Formula; Space group; Case; Theory; Remark; Result; lab value
InGa3Se3S; P3m1; Al substituting for Ga (site 1 of 3), 1 in 12; PBE0@PBE; -; "theoretical widest band gap in the vicinity of the Fermi level 2.171 eV; theoretical E_gap (HOMO-LUMO) 2.171 eV"; -
CaLi2SiO4 (100); I-42m; film 7.5 angstroms in thickness; DFT-PBEsol; -; ionization potential (IP) 6.94 eV; -
Hg2Pt3PdTe6; P-3m1; -; PET-OMat-S (machine-learned potential); -; "VRH shear modulus G 19.46 GPa; Hill-averaged Young's modulus 51.91 GPa; c11 91.90 GPa; c12 43.46 GPa; c13 37.00 GPa; c33 61.74 GPa"; -
ordered YSc0.5In0.5N2; P2/m; Zr_{Y} center (site 1 of 2), sublattice concentration 1/8; DFT-PBEsol; -; "theoretical widest band gap in the vicinity of the Fermi level 0.561 eV; theoretical E_gap (HOMO-LUMO) 0.000 eV"; -
In2ScYN4; Cm; -; DFT-PBE; -; incompressibility 164 GPa; -
Mo2WNbS8; Pm; nanosheet, layer count 2; PBE+D3(BJ); -; "⟨dNN⟩ 2.405 Å; thickness between the outermost atoms 9.077 Å; average spacing between adjacent layers 5.905 Å"; -
TaTe4 (110); P4/mcc; film 13.8 angstroms in thickness; HSEsol; doubtful; E_vac − EF 3.98 eV; -
Al4Ga2InYO12; R3; -; SevenNet-0 (machine-learned potential); -; "vt (polycrystal) 3.500 km s⁻¹; θD from the mean sound velocity 536.9 K"; -
Ir5Ru (010); C2/m; film 12.1 angstroms in thickness; DFT (LDA); -; E_surf 3.62 J m⁻²; -
Nb2SeS3Br4; Cm; nanosheet, layer count 3; PBE+D3(BJ); -; E_vac − E_CBM 4.24 eV; -
SnCdO3 (001); Pnma; film 8.2 angstroms in thickness; DFT-PBE; doubtful: it includes the strain energy of another functional's geometry; E_surf 0.90 J m⁻²; -
BaNbS3; P63/mmc; Bi substituting for Nb, 1 in 6; DFT-r2SCAN; doubtful: the average over energy may be far from the value at the Fermi level itself, and can even change the other way; D(E) averaged from about 0.4 eV below to about 0.4 eV above EF 0.088 states/eV per atom; -
SnTe; R-3m; neutral Te-on-Sn antisite, under +0.75% of biaxial strain in the (0001) plane, 32-atom cell, Te-rich; DFT-PBEsol; -; energy of formation 0.62 eV; -
ordered ZrGa0.25Al0.75; Pmmm; -; DFT-PBE; -; atomic volume 19.2 Å3/atom; -
GaZn2Ni3; P4/mmm; -; DFT-r2SCAN; -; D(E) averaged from about 0.2 eV below to about 0.2 eV above EF 0.494 states/eV per atom; -
rucklidgeite (Bi2PbTe4); -; -; DFT-HSE06; -; theoretical E_gap 0.97 eV; band gap 0.23 eV (an indirect gap, at 17 K, by angle-resolved photoemission, on a single crystal)
ordered Be5Hf0.5Zr0.5; P6/mmm; neutral Hf_{Be} center (site 2 of 3), calculated in a cell of 36 atoms; r2SCAN+SOC; -; D(E) averaged from about 0.4 eV below to about 0.4 eV above EF 0.254 states/eV per atom; -
ordered Ge0.8Sn0.1Si0.1; Cm; -; DFT-PBEsol; -; atomic volume 23.6 Å3/atom; -
NiAg3; -; (111) film, about 9 Å thick; WC; doubtful; D(E) averaged from about 0.2 eV below to about 0.2 eV above EF 0.532 states/eV per atom; -
ordered In0.5Ga0.5Te0.5Se0.25S0.25; Cm; -; rev-vdW-DF2; -; atomic volume 29.5 Å3/atom; -
ordered BeCdSe1.5Te0.5; Pmm2; -; PBE+U; doubtful; harmonic mean of the directional hole effective masses 0.516 m_0; -
anti-NiAs-type NbN (10-10); -; film 5.1 angstroms in thickness; DFT-PBEsol; -; E_vac − EF 3.60 eV; NbN (phase not stated): work function 3.92 eV
CuAlSiSe4; I-4; -; DFT-PBE; -; "theoretical widest band gap in the vicinity of the Fermi level 1.668 eV; theoretical E_gap (HOMO-LUMO) 1.668 eV"; -
beta-Si3N4; -; S_{N} center (site 1 of 2), sublattice concentration 1/16; DFT (LDA); doubtful; "net spin magnetization integrated over the cell 0.006 Bohr magnetons; maximum spin magnetic moment on a single atom 0.000 Bohr magnetons"; -
α-PtO2; P-3m1; -; rev-vdW-DF2; -; harmonic mean of the directional hole effective masses 2.329 m_0; -
rock-salt VC; Fm-3m; P substituting for C, 1 in 16; DFT-r2SCAN; -; D(E) averaged from about 0.4 eV below to about 0.4 eV above EF 0.499 states/eV per atom; -
cubic SrTiO3; Pm-3m; In substituting for Ti, 1 in 8; DFT-r2SCAN; doubtful; "net spin magnetization integrated over the cell 0.004 Bohr magnetons; maximum spin magnetic moment on a single atom 0.000 Bohr magnetons"; -
ordered Sn0.5Ge0.5Se2; P-3m1; Ga_{Ge} center, sublattice concentration 1/4; PBE+rVV10L; doubtful; D(E) averaged from about 0.4 eV below to about 0.4 eV above EF 0.315 states/eV per atom; -
NiPtCoFe; Pmmm; -; PET-OMat-S (machine-learned potential); -; formation enthalpy -0.15 eV/atom; -
baddeleyite-type NbNO (010); -; film 5.0 angstroms in thickness; HSE06@PBE; -; ionization potential (IP) 3.93 eV; -
CuPt-ordered InGaAs2; R3m; (11-20) surface, 6.3 Å film; PET-OMat-S (machine-learned potential); -; E_surf 0.49 J m⁻²; -
K4Zn3CdO6; P1; -; DFT-PBE; doubtful: it includes the strain energy of another functional's geometry; formation enthalpy -1.28 eV/atom; -